First-principles data

At the PBE0+SOC level, rhombohedral ordered In₀.₅Ga₀.₂₅Al₀.₂₅N (R3m, rhombohedral) shows a volume of 13.1 Å³ per atom.
According to DFT-r2SCAN, tetragonal HfTaMo₂ (P4/mmm, tetragonal) has a volume of 17.4 Å³ per atom.
According to DFT (LDA), tetragonal ordered MgSi₀.₅Sn₀.₅ (I4/mmm, tetragonal) has a volume of 19.8 Å³ per atom.
At the DFT-HSE06 level, SrCO3 (R3m) (+1% uniaxial strain along [1-100]) shows a volume of 13.2 Å³ per atom. When unstrained SrCO3 (Pnma) is measured, the volume is 12.76 Å³/atom (diffraction).
According to PBEsol+D3(BJ), trigonal MgLaCuP₂ (P3m1, trigonal) ((11-20) in-plane biaxial strain of -2.4%) has a volume of 18.8 Å³ per atom.
At the DFT-r2SCAN level, In3Ga2P4Sb (Cm) shows a volume of 25.1 Å³ per atom.
According to DFT-HSE06, Mn2As3P5 (P1) has a volume of 15.5 Å³ per atom.
According to HISS, hcp Au (P63/mmc) has a volume of 17.6 Å³ per atom. Experimentally, Au (P63/mmc) has a volume of 17.77 Å³/atom (diffraction).
At the r²SCAN+SOC level, monoclinic Sr₂Ag₃In (Cm, monoclinic) (P = 2 GPa) shows a volume of 25.5 Å³ per atom.
According to MACE-MPA-0 (machine-learned potential), tetragonal PtNiSi (P4₂/mmc, tetragonal) has a volume of 14.2 Å³ per atom.
According to DFT-HSE06, cubic MgScPtRh (F-43m, cubic) has a volume of 15.9 Å³ per atom.
According to DFT-PBEsol, rhombohedral Zn₇S₂Te₅ (R3m, rhombohedral) has a volume of 25.3 Å³ per atom.